Computed values

r²SCAN predicts that ordered In0.5Ga0.25Al0.25P in Cm (-3.6% equibiaxial strain in (100)) has a lattice parameter along the a axis of 13.62 angstrom, a unit-cell parameter b of 3.873 angstrom, a unit-cell edge length c of 6.706 angstrom, a calculated density of 4.286 g cm⁻³, a mean NN distance of 2.382 angstrom and a minimum first-shell coordination distance d_min of In of 2.467 angstrom. rSCAN predicts that CaRbCsF4 in I4mm has a formation energy per atom of -3.48 eV/atom. r²SCAN predicts that cesium zirconium chloride (Cs2ZrCl6) in P-3m1 (+0.5% [1-100] uniaxial strain) (remark: without LO-TO splitting) has a highest Γ-point phonon frequency of 320 cm-1. As measured, In (I4/mmm) has a volume of 26.14 Å³/atom (diffraction). TM predicts that hcp indium has a volume per atom of 25.1 Å³/atom. HISS+SOC predicts that NaSrBa2 in F-43m (fixed Ba2SrCa cell) has a density of electronic states g(E) within roughly 0.2 eV on either side of the Fermi level of 1.220 states/eV per atom. rev-vdW-DF2 gives γ-indium monoselenide in R3m (under biaxial strain of -3% in the (0001) plane, other dimensions fixed) a strain energy of 14.95 meV atom⁻¹ and a half-trace of the in-plane stress tensor (compression negative) of -2.825 GPa. MVS gives ordered Cd0.5Hg0.5S in Pmc2_1 a theoretical band gap of 1.49 eV. SOGGA predicts that ordered Cd0.4Zn0.6Te in I-4m2 has a lowest zone-center optical phonon frequency (negative if imaginary) of 25.23 cm-1. MACE-MPA-0 (machine-learned potential) predicts that ZnBeMgSe3 in P3m1 has a volume per atom of 22.7 Å³/atom. GGA-PBEsol gives ScIn2Cu3O6 in C2/m a θ_D from elastic constants of 360.4 K. GGA-PBEsol gives Zn7S4TeSe2 in Cm a directional harmonic mean hole mass ⟨1/m_h*⟩⁻¹ of 0.343 m0, an isotropic shear modulus μ (Hill approximation) of 31.00 GPa, an isotropic Young's modulus in the Voigt–Reuss–Hill (VRH) scheme of 80.91 GPa, a Hill-averaged Poisson ratio of 0.305 and an aggregate compressional wave velocity V_P of 4.760 km/s. MACE-MPA-0 (machine-learned potential) predicts that CdLiCsO2 in C2/m has a volume per atom of 18.3 Å³/atom. MS2 predicts that KGeSb in P63mc has a volume per atom of 31.7 Å³/atom. PET-MAD-S 1.6 (machine-learned potential) gives TaNbPt2 in C2/m (+2.4% biaxial strain in the (001) plane, other dimensions held) a lowest zone-center optical phonon frequency (negative if imaginary) of 59.63 cm-1. DFT-LDA predicts that SnBr2I2 in C2/c has a directional harmonic mean hole mass ⟨1/m_h*⟩⁻¹ of 1.657 m0, an isotropic shear modulus μ (Hill approximation) of 5.30 GPa, an isotropic Young's modulus in the Voigt–Reuss–Hill (VRH) scheme of 13.57 GPa and a Hill-averaged Poisson ratio of 0.281. RS-DDH gives ordered Sr0.75Ca0.25S in Cmmm a theoretical band gap of 4.00 eV.